Calculated properties

[r2SCAN] TlAuI₆(1 0 0) surface (space group C2/m), 7.2 Å film: calculated minimum vertical band gap = 0.666 eV
[LDA] orthorhombic magnesium germanium nitride, Mn_Ge center, 1 in 8: net magnetic moment of the simulation cell (spin only) = 3 μ_B, maximum local spin moment = 2.575 μ_B
[PBEsol] L12 TiPd₃, Na_Ti center, 1 in 8 (remark: doubtful): mean density of states in a window of roughly ±0.4 eV centred on E_F = 0.420 states/eV per atom
[HSE06] titania-II (space group Pbcn), Cu_Ti center, 25% Cu: calculated widest gap in the density of states around E_F = 1.852 eV, calculated E_LUMO − E_HOMO = 0.539 eV, net magnetic moment of the simulation cell (spin only) = 1 μ_B, maximum local spin moment = 0.497 μ_B [experiment: TiO2 (Pbcn): band gap 3.18 eV (powder, nanostructure, valence-loss EELS and UV-VIS diffuse reflectance)]
[PBEsol] Fe3Co2Ni7 (space group C2), (001) surface, 6.0 Å film: mean nearest-neighbour distance = 2.433 Å, slab thickness d between the centres of the outermost atoms = 3.994 Å, shortest interatomic distance = 2.426 Å
[HSE06] AgTeCl₆ (space group Fm3̄m): mean density of states in a window of roughly ±0.4 eV centred on E_F = 0.125 states/eV per atom
[HSE06] Sc₂GeO₅ (space group C2/c): calculated widest gap in the density of states around E_F = 6.208 eV, calculated E_LUMO − E_HOMO = 6.208 eV
[LDA] ordered In₀.₂Ga₀.₂Al₀.₆Sb (space group Cm) (remark: doubtful: it includes the strain energy of another functional's geometry): formation enthalpy = -0.14 eV atom⁻¹
[CHGNet 0.3.0 (machine-learned potential)] V4MoPt5 (space group P4/mmm), (101) surface, 10.6 Å film: surface formation energy = 1.34 J/m^2
[MACE-MPA-0 (machine-learned potential)] ZrPd₂Cu (space group Pmmn): mean atomic volume = 16.0 Å³/atom
[HSE06] Rb₂LiRhH₆(112̄0) surface (space group P3̄m1), 8.9 Å film: ionization potential = 5.33 eV
[PET-OMAD-S (machine-learned potential)] SrPt₅ (space group P6/mmm), neutral V_Pt center (6-fold site), 36-atom cell, Sr-rich: formation energy E_f = 0.63 eV
[r2SCAN] NiAu₄Sn₁₀ (space group R3̄m): a-axis length = 4.569 Å, lattice parameter c = 60.32 Å, mass per unit volume = 9.291 g/cc, mean nearest-neighbour distance = 2.814 Å, shortest interatomic distance = 2.659 Å
[r2SCAN] HfMoO₄(1 0 0) surface (space group Cmmm), 10.0 Å film: calculated E_gap = 0.00 eV
[PBEsol] V₅GaGe₂(1 0 1) surface (space group I4/mcm), 6.4 Å film: surface formation energy = 2.32 J/m^2
[HSE06] Ga₇As₅Sb₂ (space group Imm2), neutral Sb_As center (site 3 of 3), 28-atom cell, from the pure elements (remark: doubtful: it includes the strain energy of another functional's geometry): formation energy E_f = 0.54 eV
[r²SCAN+SOC] BaAl2Sn2 (space group P4/nmm), (100) surface, 10.1 Å film: surface formation energy = 0.46 J/m^2
[PBEsol] Ti2Al (space group P-62m), (10-10) surface, 17.3 Å film: E_vac − E_F = 3.46 eV
[r2SCAN] Hf2TiGa2 (space group P4/mbm), (100) surface, 10.4 Å film: mean nearest-neighbour distance = 2.661 Å, slab thickness d between the centres of the outermost atoms = 9.011 Å, shortest interatomic distance = 2.507 Å
[r²SCAN+rVV10+SOC] Ag₃Cu₂ (space group R3̄m), Mg_Ag center (next to 12 Ag), 1 in 21: mean density of states in a window of roughly ±0.4 eV centred on E_F = 0.284 states/eV per atom
[r²SCAN+rVV10] ordered GeSe₀.₅Te₀.₅ (space group Pmc2₁), 2D sheet, 4 layers (remark: doubtful: the cells may differ in a second way, such as a distortion that only some of them made, so their differences needn't come from the stated change): average interlayer distance d = 6.014 Å
[rev-vdW-DF2] ordered GaTe₀.₅Se₀.₅ (space group P6₃mc), Bi_Te center, under +0.8% of biaxial strain in the (0001) plane, 1 in 8: ΔE_sub = 1.30 eV
[HISS] Pt₃Cu₂(101̄0) surface (space group P3̄m1), 9.4 Å film: mean density of states in a window of roughly ±0.2 eV centred on E_F = 0.391 states/eV per atom
[PBEsol] La₃Al₄Ge₂(0 1 0) surface (space group C2/m), 8.6 Å film: surface formation energy = 1.25 J/m^2